With LDA, we obtain for SiSeS (Ima2, orthorhombic) a V/N of 24.6 Å3/atom.
When ScAuSi (P-6m2) is measured, the volume is 17.42 Å³/atom (diffraction). With GGA-PBEsol, we obtain for ScAuSi (P6̄m2, hexagonal) a V/N of 17.3 Å3/atom.
Calculations on SnGeSi₆ (Amm2, orthorhombic) with GGA-PBEsol yield a V/N of 22.4 Å3/atom.
In the lab, TiO2 (P42/mnm) shows a volume of 10.41 Å³/atom (diffraction). Calculations on rutile TiO2 (P42/mnm) with r²SCAN+rVV10 yield a V/N of 10.3 Å3/atom.
Experiment gives BaS2 (C2/c) a volume of 29.04 Å³/atom (diffraction). Calculations on BaS₂ (Cmcm, orthorhombic) with GGA-PBEsol yield a V/N of 30.4 Å3/atom.
Calculations on Hf₅TiC₆ (C2/m, monoclinic) with PET-MAD-S 1.6 (machine-learned potential) yield a V/N of 12.1 Å3/atom.
With r²SCAN+D3(BJ), we obtain for Be₂BrCl₃ (Cm, monoclinic) a V/N of 23.0 Å3/atom.
With MACE-MPA-0 (machine-learned potential), we obtain for SrHfZn₂ (P4/mmm, tetragonal) a V/N of 22.8 Å3/atom.